## orthorhombic CuGeO₃ (space group No. 51)
HSE12s results
remark: not the ground state
computed largest eigenvalue gap in the neighborhood of the Fermi level: 3.901 eV
computed ε(lowest unoccupied) − ε(highest occupied): 3.901 eV
highest spin moment of any atom: 0.830 Bohr magnetons
observed: band gap 3.5 eV (orthorhombic chain germanate, optical absorption)

## monoclinic Mg₃Cd₃S₅Se (space group No. 6)
r2SCAN50 results
computed largest eigenvalue gap in the neighborhood of the Fermi level: 5.050 eV
computed ε(lowest unoccupied) − ε(highest occupied): 5.050 eV

## rhombohedral Ba₂BiTaO₆ (space group No. 148), point defect Te_Bi, 1 of 4 replaced
hybrid DFT (HSE06) results
remark: doubtful
computed largest eigenvalue gap in the neighborhood of the Fermi level: 1.726 eV
observed: Ba2BiTaO6 (R-3): band gap 3.2 eV (film, 40 nm, optical absorption)

## orthorhombic Cs₂LiPO₄ (space group No. 36)
HISS results
computed largest eigenvalue gap in the neighborhood of the Fermi level: 6.991 eV
computed ε(lowest unoccupied) − ε(highest occupied): 6.991 eV

## RuSi4P4 (space group P1), Al substituting for Si (site 2 of 4), 1 in 16
hybrid DFT (HSE06) results
computed largest eigenvalue gap in the neighborhood of the Fermi level: 1.830 eV
computed ε(lowest unoccupied) − ε(highest occupied): 0.000 eV
observed: undoped RuSi4P4 (P1): optical gap 1.9 eV (at an unstated temperature, by diffuse reflectance)

## SnSi7C8 (space group C2), neutral Si vacancy (site 4 of 4), 48-atom cell
DFT-PBEsol results
remark: doubtful
computed largest eigenvalue gap in the neighborhood of the Fermi level: 0.546 eV

## Al8PAs5Sb2 (space group Pm), neutral P-on-As antisite (site 5 of 5), 48-atom cell
hybrid DFT (HSE06) results
computed largest eigenvalue gap in the neighborhood of the Fermi level: 1.469 eV
computed ε(lowest unoccupied) − ε(highest occupied): 1.469 eV

## orthorhombic ordered PbSe₀.₃₇₅Te₀.₆₂₅ (space group No. 25), point defect Vac_Se⁰ (site 3 of 3), 32 atoms per supercell
DFT (r2SCAN) results
computed largest eigenvalue gap in the neighborhood of the Fermi level: 0.458 eV

## K4BaU3O12 (space group Im-3m)
PBEsol+SOC results
computed largest eigenvalue gap in the neighborhood of the Fermi level: 1.375 eV
computed ε(lowest unoccupied) − ε(highest occupied): 1.375 eV

## Ca4N2BrI (space group R-3m), Cl substituting for Br, 1 in 4
EV93 results
computed largest eigenvalue gap in the neighborhood of the Fermi level: 2.609 eV
computed ε(lowest unoccupied) − ε(highest occupied): 2.609 eV

## RhSnS (space group P-1), Te substituting for S, 1 in 12
HSE12s results
computed largest eigenvalue gap in the neighborhood of the Fermi level: 0.338 eV
computed ε(lowest unoccupied) − ε(highest occupied): 0.338 eV

## monoclinic RbKSe₅ (space group No. 8), point defect Vac_Se⁰ (4-fold site), 28 atoms per supercell
DFT (LDA) results
computed largest eigenvalue gap in the neighborhood of the Fermi level: 0.560 eV
computed ε(lowest unoccupied) − ε(highest occupied): 0.000 eV

## trigonal InGa₂Sb₃ (space group No. 156), point defect Si_Sb (site 3 of 6), 1 of 18 replaced
hybrid DFT (HSE06) results
computed largest eigenvalue gap in the neighborhood of the Fermi level: 0.345 eV
computed ε(lowest unoccupied) − ε(highest occupied): 0.000 eV

## Pb2CdSn3S6 (space group P-1), neutral Sn vacancy (5-fold site), 36-atom cell
DFT (r2SCAN) results
computed largest eigenvalue gap in the neighborhood of the Fermi level: 0.286 eV
computed ε(lowest unoccupied) − ε(highest occupied): 0.000 eV

## spinel MgSc₂Se₄
hybrid DFT (HSE06) results
computed largest eigenvalue gap in the neighborhood of the Fermi level: 2.051 eV
computed ε(lowest unoccupied) − ε(highest occupied): 2.051 eV
observed: band gap 2.3 eV (powder, optical absorption)

## tetragonal MgAl₂Se₄ (space group No. 111), point defect Ga_Al, 1 of 8 replaced
hybrid DFT (HSE06) results
computed largest eigenvalue gap in the neighborhood of the Fermi level: 2.883 eV
computed ε(lowest unoccupied) − ε(highest occupied): 2.883 eV

## orthorhombic ordered Cd₀.₃₇₅Zn₀.₆₂₅Te (space group No. 25), point defect Cl_Te (site 5 of 6), 1 of 16 replaced
hybrid DFT (HSE06) results
computed largest eigenvalue gap in the neighborhood of the Fermi level: 1.542 eV
computed ε(lowest unoccupied) − ε(highest occupied): 0.000 eV

## monoclinic ZrS₃ (space group No. 11), point defect Ga_Zr, 1 of 8 replaced
rVV10 results
computed largest eigenvalue gap in the neighborhood of the Fermi level: 0.564 eV
computed ε(lowest unoccupied) − ε(highest occupied): 0.144 eV
observed: undoped ZrS3 (monoclinic, P21/m): optical gap 2.17 eV (single crystal, optical transmission)

## AgSbS (space group Pnma), O substituting for S, 1 in 8
hybrid DFT (HSE06) results
computed largest eigenvalue gap in the neighborhood of the Fermi level: 0.798 eV
computed ε(lowest unoccupied) − ε(highest occupied): 0.798 eV

## MgCd2HgSe4 (space group I-42m), Ga substituting for Mg, 20% Ga
hybrid DFT (HSE06) results
computed largest eigenvalue gap in the neighborhood of the Fermi level: 1.337 eV
computed ε(lowest unoccupied) − ε(highest occupied): 0.000 eV

## pinchite (Hg₅O₄Cl₂), point defect S_O, 1 of 16 replaced
r2SCAN+D3(BJ)-ATM results
computed largest eigenvalue gap in the neighborhood of the Fermi level: 0.676 eV
computed ε(lowest unoccupied) − ε(highest occupied): 0.676 eV

## B-type Sc2O3 (space group C2/m), Au substituting for Sc (site 2 of 3), 1 in 12
hybrid DFT (HSE06) results
computed largest eigenvalue gap in the neighborhood of the Fermi level: 3.992 eV
computed ε(lowest unoccupied) − ε(highest occupied): 3.992 eV
observed: undoped Sc2O3 (cubic, Ia-3): band gap 6.0 eV

## alpha-Ga4GeO8 (space group C2/m), P substituting for O (next to 1 Ga and 2 Ge), 1 in 24
CAM-B3LYP results
computed largest eigenvalue gap in the neighborhood of the Fermi level: 5.058 eV
computed ε(lowest unoccupied) − ε(highest occupied): 5.058 eV
total spin magnetic moment of the cell: 1 Bohr magnetons
highest spin moment of any atom: 0.462 Bohr magnetons

## beta-Ga₂Se₃ (space group No. 9), point defect P_Ga (site 2 of 2), 1 of 12 replaced
r2SCANh results
computed largest eigenvalue gap in the neighborhood of the Fermi level: 1.959 eV
computed ε(lowest unoccupied) − ε(highest occupied): 1.959 eV
observed: undoped Ga2Se3 (β, Cc): band gap 1.98 eV (300 K, indirect, optical absorption)